Simulation summary

r2SCAN meta-GGA predicts that β-TaON (No. 14) has a mean atomic volume of 10.7 Å^3/atom. In the lab, it shows a volume of 10.76 Å³/atom (diffraction).